How well do first-principles methods describe CH3N4NaO2 (P21/c)?

Volume. Calculations give 9.65 Å³/atom with r2SCAN+rVV10. Measurements give 10.17 Å³/atom (298 K, diffraction).